Within r²SCAN, the (001) surface of La2IrPd3Ge4 (P4mm) is found to have an E_surf of 1.35 J m⁻².
S4SiSr2 (P2_1/m, #11) was studied in DD-r2SCANH with spin-orbit coupling, where its calculated energy band gap equals 4.82 eV. In the lab, S4SiSr2 (P21/m) shows an optical gap of 4.35 eV (roughly, the onset of absorption, at an unstated temperature, by diffuse reflectance, on a powder).
S2Sc3Se (C2/m, #12) was studied in r2SCAN+rVV10, where its average volume per atom equals 18.4 Å^3/atom.
AgNbRb2Se4 (Fddd, #70) was studied in r2SCAN+rVV10, where its effective static dielectric constant seen by a point charge equals 7.0.
Within HSE06, Li2Mo2O9Zn2 (P-3c1, #165) is found to have an enthalpy of formation of -1.90 eV atom⁻¹.
Within r²SCAN, Ca4NbO32V8Zr3 (I-42m, #121) is found to have a crystal density of 4.01 g/cm^3, an energy above the convex hull of competing phases of 26 meV/atom and an E_coh per atom of 6.33 eV atom⁻¹.
Within r²SCAN, the point defect Cl_i in CGaZr2 (P6_3/mmc, #194) (remark: with one Ga atom pushed out of its site, with the framework broken) is found to have a binding energy E_b of one inserted Cl atom of 2.30 eV.
Within r²SCAN, the BaGa2S6Si(100) surface (P1, #1) (remark: may be polar) is found to have an E_surf of 0.55 J m⁻².
Ca24Hf3O32Ru (Pm-3m, #221) was studied in r²SCAN, where its shear modulus G equals 73 GPa and its elastic modulus equals 179 GPa.
Within r²SCAN, NiPd3S4 (P4_2/m, #84) is found to have a total magnetic moment per atom of 0.00 μB/atom.
BPt (R-3m, #166) was studied in r²SCAN, where its shear modulus G equals 65 GPa and its elastic modulus equals 177 GPa.
IrO4Sc (P2_1/c, #14) was studied in r2SCANh, where its calculated energy band gap equals 1.06 eV.
The (10-12) surface of Ti2Ni3Si (P63/mmc) was studied in r²SCAN, where its molecular H2O adsorption energy (DFT, r2SCAN) equals -1.03 eV.
Co5Fe (Cmmm, #65) was studied in r²SCAN, where its average volume per atom equals 11.1 Å^3/atom.
Within r²SCAN, CoScSi (Pnma, #62) is found to have a crystal density of 5.04 g/cm^3, an energy above the convex hull of competing phases of -58 meV/atom, an E_coh per atom of 5.26 eV atom⁻¹ and an electronic density of states at the Fermi level N(E_F) of 0.33 per eV per atom.
Within r²SCAN, B3Ba4O10Tb (Cm, #8) is found to have an enthalpy of formation of -3.09 eV atom⁻¹.
Within band alignment in G0W0 (on r2SCAN's bands), the ordered MgSnAs0.5P1.5(11-1) surface (C2, #5) (remark: about 0.7 eV less on a face of like energy) is found to have a G0W0 electron affinity of the most stable surface of 4.13 eV.
A neutral O vacancy in MnTa2O6 (P42/mnm) was studied in r²SCAN, where its change in total supercell magnetisation on introducing a vacancy equals 0.00 μ_B.
Within r²SCAN, VCr2AlB4 (Pmmm) (no spin) is found to have a crystal density of 5.37 g/cm^3, an E_coh per atom of 5.55 eV atom⁻¹ and an electronic density of states at the Fermi level N(E_F) of 0.371 per eV per atom.
the Au4DyPd7(001) surface (P-1, #2) was studied in RPBE, where its E_surf equals 0.68 J m⁻².
AuCu3-type Sn3Y was studied in r2SCAN+rVV10, where its crystal density equals 7.24 g/cm^3, its energy above the convex hull of competing phases equals 69 meV/atom, its E_coh per atom equals 4.14 eV atom⁻¹ and its electronic density of states at the Fermi level N(E_F) equals 0.60 per eV per atom.
Within G0W0 from r2SCAN (with r2SCAN's spin-orbit coupling added), K2AgTaS4 (Fddd) is found to have a calculated minimum direct band gap (G0W0+SOC) of 4.08 eV and a calculated energy difference between the lowest direct and fundamental quasiparticle gaps (G₀W₀ including spin–orbit coupling) of 0.00 eV.
the ordered Hg0.75Cd0.25Te(001) surface (I-42m, #121) (another cut) was studied in r2SCAN+rVV10, where its E_surf equals 0.59 J m⁻².
the BMoTa(101) surface (Cmcm, #63) was studied in r²SCAN, where its workfunction equals 4.64 eV.
C2Mo5 (C2/c, #15) was studied in GGA-PBEsol, where its total magnetic moment per atom equals 0.00 μB/atom.
BeHgGe2P4 (I-4) was studied in r²SCAN, where its enthalpy of formation equals -0.14 eV atom⁻¹.
Within HSE06, Cu2HgSeSiTe3 (Cm, #8) is found to have a calculated E_g^dir of 0.81 eV and a calculated energy gap including spin-orbit interaction of 0.56 eV.
Within r²SCAN, BaCuF4 (I4/mcm) is found to have a largest local moment of 0.76 μ_B, a μ_0M of 0.00 T and an energy change from FM to the most stable non-FM ordering of -1 meV per magnetic atom.
Within r2SCAN+rVV10, the LiO3V(011) surface (P2_1/c, #14) is found to have an E_surf of 0.53 J m⁻².
Within r2SCAN+rVV10, Ba2CaP2 (Ibam, #72) is found to have a bulk modulus B of 38 GPa.
Within r²SCAN, Al6GeW (Pm-3, #200) is found to have a shear modulus G of 100 GPa and an elastic modulus of 237 GPa.
Within r²SCAN, klockmannite CuSe is found to have an enthalpy of formation of -0.19 eV atom⁻¹. Measurements on CuSe (P63/mmc) find a formation enthalpy of -41 kJ/mol, or -0.21 eV/atom (298 K, thermochemical tables).